Computed values

- InGa3N4 in P-4m2, +0.75% uniaxial strain along [100]: DFT (PBEsol) calculated direct band gap 0.832 eV; vs experiment: InGa3N4 (alloy, P63mc): band gap = 2.55 eV (film, 105 nm, 295 K, optical transmission)
- trigonal InAlN$_2$ in P3m1, #156: DD-r²SCANH calculated direct band gap 2.411 eV; vs experiment: Al0.5In0.5N (alloy, wurtzite, P63mc): optical gap = 2.56 eV (film, sputtered on sapphire, degenerate n-type 10^20-10^21 cm-3, Burstein-Moss shifted)
- orthorhombic HfO$_2$ in Pca2$_1$, #29: evGW0@r²SCAN calculated direct band gap 6.675 eV; vs experiment: HfO2 (phase not stated): smallest direct gap = 5.9 eV
- In3GaP3Sb in R3m: hybrid DFT (HSE06) calculated direct band gap 0.722 eV, reciprocal of the direction-averaged inverse hole effective mass 0.155 m₀
- tetragonal RbInF₂Cl₂ in P4/mmm, no. 123: RS-DDH calculated direct band gap 6.915 eV, median optical excitation energy 14.01 eV
- orthorhombic V$_2$MoO$_8$ in Cmm2, #35, +1% [100] uniaxial strain: DD-r²SCANH calculated direct band gap 3.021 eV
- tetragonal AgInGeSe$_4$ in I$\bar{4}$, #82, +1.5% [001] uniaxial strain, lateral dimensions fixed: hybrid DFT (HSE06) calculated direct band gap 1.880 eV, E$_{strain}$ 0.804 meV/atom, stress along the uniaxial loading direction (positive for tension) 0.640 GPa
- Sc8S5O7 in C2: DD-RSH-CAM calculated direct band gap 3.440 eV
- GaAlAsSb in Pmm2: DFT (r2SCAN) calculated direct band gap 0.659 eV
- Sb2S3 in P-3m1: optB86b-vdW calculated direct band gap 0.408 eV; vs experiment: Sb2S3 (Pnma): smallest direct gap = 1.72 eV (single crystal, direct, optical absorption)
- MgZnSSe in P-4m2: r²SCAN+D4 calculated direct band gap 2.754 eV
- rhombohedral Zn$_5$STe$_4$ in R3m, #160, applied [11$\bar{2}$0]–[0001] shear of +3.38%: DFT (r2SCAN) calculated direct band gap 0.949 eV